{"compound": "Li2HgBr4", "space_group": "P-42m, no. 111", "system": "In_Hg, substituted fraction x = 1/4", "method": "HSE06", "computed largest gap near EF [eV]": 2.303, "computed occupied-unoccupied gap [eV]": 0.602, "net spin magnetic moment per cell [μB]": 0.999, "maximum local spin moment [μB]": 0.351}
{"compound": "MgCd5S2Te4", "space_group": "P1, no. 1", "system": "Mg_Cd (q = 0) (site 3 of 5), calculated in a cell of 24 atoms", "method": "RS-DDH+SOC", "computed largest gap near EF [eV]": 1.171, "computed occupied-unoccupied gap [eV]": 1.171}
{"compound": "Na3POS3", "space_group": "Cmc21, no. 36", "system": "H_i (q = 0), calculated in a cell of 32 atoms", "method": "revPBE0", "remark": "doubtful", "computed largest gap near EF [eV]": 2.221}
{"compound": "KGaPH", "space_group": "P3m1, no. 156", "method": "HISS", "remark": "doubtful: differences from other cells or methods may come from unequal k-meshes, smearings or other settings", "computed largest gap near EF [eV]": 3.329, "computed occupied-unoccupied gap [eV]": 3.329}
{"compound": "Y3VO7", "space_group": "C2221, no. 20", "method": "HISS", "computed largest gap near EF [eV]": 3.688, "computed occupied-unoccupied gap [eV]": 3.688}
{"compound": "CdZn7S8", "space_group": "Pm, no. 6", "system": "In_Zn (site 4 of 7), substituted fraction x = 1/14", "method": "r2SCAN", "computed largest gap near EF [eV]": 1.817, "computed occupied-unoccupied gap [eV]": 0.000}
{"compound": "α-B", "system": "S_B (7-fold site), 2.08% S substitution", "experiment": "undoped B (β-rhombohedral, R-3m): band gap = 1.56 eV (intrinsic, approximate)", "method": "HSE06", "computed largest gap near EF [eV]": 1.594, "computed occupied-unoccupied gap [eV]": 0.000}
{"compound": "bridgmanite (MgSiO3)", "space_group": "Pnma", "system": "Sn substituting for Si, 12.5% Sn", "experiment": "undoped MgSiO3 (enstatite, Pbca): band gap = 8.8 eV (300 K, normal-incidence specular reflectance)", "method": "GW (G0W0 from r2SCAN)", "computed largest gap near EF [eV]": 8.026, "computed occupied-unoccupied gap [eV]": 8.026}
{"compound": "SrBi2O4", "space_group": "C2/m", "method": "HISS", "computed largest gap near EF [eV]": 4.249, "computed occupied-unoccupied gap [eV]": 4.249}
{"compound": "CrRuFeGe", "space_group": "R3m, no. 160", "method": "TM", "computed largest gap near EF [eV]": 0.292, "computed occupied-unoccupied gap [eV]": 0.292}
{"compound": "ScIn2AlN4", "space_group": "R3m, no. 160", "system": "Pb_Al, substituted fraction x = 1/4", "method": "rev-vdW-DF2", "computed largest gap near EF [eV]": 0.548, "computed occupied-unoccupied gap [eV]": 0.000}
{"compound": "InGeTe", "space_group": "R-3m, no. 166", "system": "Al_In, substituted fraction x = 1/8", "method": "HSE12", "computed largest gap near EF [eV]": 0.307, "computed occupied-unoccupied gap [eV]": 0.307}
{"compound": "RhAsP", "space_group": "P1, no. 1", "system": "Rh_P (q = 0) (site 2 of 2), calculated in a cell of 36 atoms", "method": "HSE06", "computed largest gap near EF [eV]": 0.677, "computed occupied-unoccupied gap [eV]": 0.677}
{"compound": "In2Ga2Al3N7", "space_group": "R3m, no. 160", "method": "PBEsol+D3(BJ)", "computed largest gap near EF [eV]": 0.910, "computed occupied-unoccupied gap [eV]": 0.910}
{"compound": "Sc4CdZnO8", "space_group": "F-43m, no. 216", "system": "V_O (q = 0) (next to 1 Cd and 3 Sc), calculated in a cell of 28 atoms", "method": "r2SCAN", "computed largest gap near EF [eV]": 2.088, "computed occupied-unoccupied gap [eV]": 2.088}
{"compound": "Y2Sc2GaN5", "space_group": "R-3m, no. 166", "system": "Pb_Sc, substituted fraction x = 1/6", "method": "TASK", "computed largest gap near EF [eV]": 0.681, "computed occupied-unoccupied gap [eV]": 0.000}
{"compound": "zincblende HgS", "experiment": "HgS (F-43m): optical gap = 0.54 eV (film, absorption edge from transmission and reflection)", "method": "PBE0", "computed largest gap near EF [eV]": 1.160, "computed occupied-unoccupied gap [eV]": 1.160}
{"compound": "Na2GeSe3", "space_group": "P21/c, no. 14", "system": "S_Se (site 2 of 3), substituted fraction x = 1/12", "experiment": "undoped Na2GeSe3 (P21/c): band gap = 2.6 eV (absorption edge in optical transmission)", "method": "HISS", "computed largest gap near EF [eV]": 3.239, "computed occupied-unoccupied gap [eV]": 3.239}
{"compound": "Li2TaNbO6", "space_group": "Pmm2, no. 25", "method": "GW (G0W0 from r2SCAN)", "computed largest gap near EF [eV]": 3.622, "computed occupied-unoccupied gap [eV]": 3.622}
{"compound": "Cd4HgZn3Se8", "space_group": "Cm", "system": "neutral Cd-on-Zn antisite (site 1 of 3), 32-atom cell", "method": "r2SCAN", "computed largest gap near EF [eV]": 0.860, "computed occupied-unoccupied gap [eV]": 0.860}
{"compound": "Na2CrO4", "space_group": "I-42m", "system": "neutral Cr vacancy, 28-atom cell", "method": "LDA", "computed largest gap near EF [eV]": 2.013, "computed occupied-unoccupied gap [eV]": 2.013}
{"compound": "Cd2Zn2S3Se", "space_group": "Fmm2", "method": "r2SCAN+rVV10", "computed largest gap near EF [eV]": 1.657, "computed occupied-unoccupied gap [eV]": 1.657}
{"compound": "Sn2Si5Ge7", "space_group": "P1, no. 1", "method": "HSE06", "computed largest gap near EF [eV]": 0.865, "computed occupied-unoccupied gap [eV]": 0.865}
{"compound": "keatite (SiO2)", "experiment": "SiO2 (phase not stated): band gap = 9.0 eV (indirect)", "method": "HISS", "computed largest gap near EF [eV]": 8.592, "computed occupied-unoccupied gap [eV]": 8.592}
{"compound": "Ga2S2Te", "space_group": "I41md", "system": "Re substituting for Ga, 1 in 16", "method": "HSEsol", "computed largest gap near EF [eV]": 1.414, "computed occupied-unoccupied gap [eV]": 1.414}
{"compound": "Rb2Sr4Bi2O9F", "space_group": "P1, no. 1", "system": "short dopant–dopant distance", "method": "HSE06", "computed largest gap near EF [eV]": 1.902, "computed occupied-unoccupied gap [eV]": 1.902}
{"compound": "wurtz-stannite Li2CdGeO4", "method": "r2SCAN", "computed largest gap near EF [eV]": 3.041, "computed occupied-unoccupied gap [eV]": 3.041}
{"compound": "β-Mg2SiO4", "experiment": "Mg2SiO4 (forsterite, olivine, Pnma): band gap = 8.8 eV (approximate)", "method": "r2SCAN+D3(BJ)", "computed largest gap near EF [eV]": 5.668, "computed occupied-unoccupied gap [eV]": 5.668}
{"compound": "Li2NbVSe4", "space_group": "P-6m2, no. 187", "system": "Na_Li, substituted fraction x = 1/8", "method": "GW (G0W0 from PBEsol)", "computed largest gap near EF [eV]": 0.704, "computed occupied-unoccupied gap [eV]": 0.704}
{"compound": "RbGdTe4", "space_group": "P4/nbm, no. 125", "system": "S_Te, substituted fraction x = 1/16", "method": "HSE06", "computed largest gap near EF [eV]": 0.763, "computed occupied-unoccupied gap [eV]": 0.763, "net spin magnetic moment per cell [μB]": 28, "maximum local spin moment [μB]": 7.099}
{"compound": "SrCaTi2O6", "space_group": "I-42m", "method": "GW (G0W0 from PBEsol)", "computed largest gap near EF [eV]": 3.866, "computed occupied-unoccupied gap [eV]": 3.866}
{"compound": "GeO2", "space_group": "Ima2, no. 46", "system": "B_Ge, substituted fraction x = 1/12", "experiment": "undoped GeO2 (rutile, P42/mnm): band gap = 4.68 eV (10 K, optical absorption)", "method": "HSE06", "computed largest gap near EF [eV]": 2.770, "computed occupied-unoccupied gap [eV]": 2.770, "net spin magnetic moment per cell [μB]": 1, "maximum local spin moment [μB]": 0.435}